Calculated properties

Calculations on a freestanding sheet of Bi2 Se3 (two layers, parallel, Se over Se) with PET-OMat-S+D3(BJ) (machine-learned potential) yield a bilayer E_bind per unit area of 0.182 J/m².
With PBEsol, we obtain for ordered AlAs0.5P0.5 in R3m, No. 160 (1 + 1 superlattice) a ρ_calc of 3.064 g/cc, a mean nearest-neighbour distance of 2.393 Å, a unit-cell parameter a of 3.941 Å, a lattice constant c of 19.32 Å, a P–neighbour distance averaged over the 4 closest atoms of 2.390 Å and an As–neighbour distance averaged over the 4 closest atoms of 2.439 Å.
With PBEsol, we obtain for C2 Nb2 S2 Sb1 Ta1 in Pmn2_1, No. 31 (2 + 2 superlattice) a density of electronic states g(E) within roughly 0.4 eV on either side of the Fermi level of 0.451 states/eV per atom.
Calculations on a freestanding sheet of S1 Te1 W1 (two layers, turned 180°, S over a hollow) with r2SCAN+D3(BJ) (remark: doubtful) yield an E_vac − E_VBM of 3.16 eV.
With PBEsol, we obtain for Hf2 N1 in P4_2/mnm, No. 136 a density of electronic states g(E) within roughly 0.4 eV on either side of the Fermi level of 0.427 states/eV per atom.
With PET-OMat-S (machine-learned potential), we obtain for diamond-cubic Ge in Fd-3m, No. 227 a mean atomic volume of 24.0 Å^3/atom. In the lab, Ge (Fd-3m) shows a volume of 22.63 Å³/atom (diffraction).
With PET-OMat-S+D3(BJ) (machine-learned potential), we obtain for ordered MoSTe0.5Se0.5 in R3m, No. 160 (1 + 1 superlattice) a mean atomic volume of 19.4 Å^3/atom.
With rSCAN, we obtain for Co1 Mn2 Rh1 in Fm-3m, No. 225 a net spin moment of 2.09 μB/atom.
Calculations on In2NaLiO2 in P4/mmm (1 + 1 superlattice) with TPSS (remark: doubtful: the k-mesh, or the interpolation on it, may be too coarse) yield a density of electronic states g(E) within roughly 0.4 eV on either side of the Fermi level of 0.205 states/eV per atom.
With PBEsol, we obtain for ordered Ta0.5Nb0.5N in Imm2, No. 44 (1 + 1 superlattice) a harmonic mean of the directional hole effective masses of 0.169 m0.
Calculations on a freestanding sheet of Bi2 Mn1 Te4 (two layers, parallel, Te over a deeper Te) with LDA yield a conduction band minimum below the vacuum level of 4.52 eV.
Calculations on AlGaN2 in P3m1 (1 + 1 superlattice) with GLLB-SC yield a CBM effective mass of 0.24 m0.
With PBE, we obtain for CuPt-ordered In0.5Ga0.5Sb in R3m, No. 160 a ΔE_f of -0.12 eV per atom.
With PET-OMat-S (machine-learned potential), we obtain for As1 B2 N1 in R3m, No. 160 a mean atomic volume of 9.9 Å^3/atom.
With PBEsol, we obtain for ordered In0.5Ga0.5Se in Pmn2_1, No. 31 a ΔE_f of -0.47 eV per atom.
With PET-MAD-S 1.6+D3(BJ) (machine-learned potential), we obtain for rock-salt NaCl in Fm-3m, No. 225 a ΔE_f of -2.18 eV per atom. In experiments on it, the formation enthalpy is -411 kJ/mol (298 K, bomb calorimetry).
Calculations on Al4 Ti1 W1 in F-43m, No. 216 with PBE yield a mean atomic volume of 15.3 Å^3/atom.
Calculations on C1 Hf4 N3 in C2/m, No. 12 with MS2 yield a density of electronic states g(E) within roughly 0.4 eV on either side of the Fermi level of 0.257 states/eV per atom.
Calculations on ordered Zn0.5Cd0.5S0.5Te0.25Se0.25 in Fmm2, No. 42 (1 + 1 superlattice) with PET-OMAD-S (machine-learned potential) yield a shear modulus (VRH average) of 20.78 GPa, a Young's modulus (Voigt–Reuss–Hill average) of 55.63 GPa, a frequency of the highest optical mode at Γ in the computed cell of 286.0 1/cm, a Poisson's ratio (Voigt–Reuss–Hill average) of 0.338, a longitudinal sound velocity v_l (polycrystalline) of 4.024 km s⁻¹ and a polycrystalline transverse sound velocity of 1.989 km s⁻¹.
Calculations on As1 Bi1 Nb3 P2 Ta1 in Pmm2, No. 25 (1 + 1 superlattice) with PET-OMAD-S (machine-learned potential) yield a bulk modulus B_0 of 159 GPa.
With LDA, we obtain for a sheet of NbS2 (two layers, turned 180°, S over Nb) a density of electronic states g(E) within roughly 0.2 eV on either side of the Fermi level of 0.588 states/eV per atom.
With PBE+D3(BJ), we obtain for ordered In0.5Al0.5As0.25P0.5Sb0.25 in Pm, No. 6 a CBM effective mass of 0.09 m0.
With PBEsol, we obtain for TaVNb2C2N2 in Pm (1 + 1 superlattice) a mean atomic volume of 10.4 Å^3/atom.
With SCAN, we obtain for a freestanding sheet of Bi1 In1 Se1 Te2 (two layers, turned 180°, Te over Se) (remark: doubtful) an E_vac − E_VBM of 5.67 eV.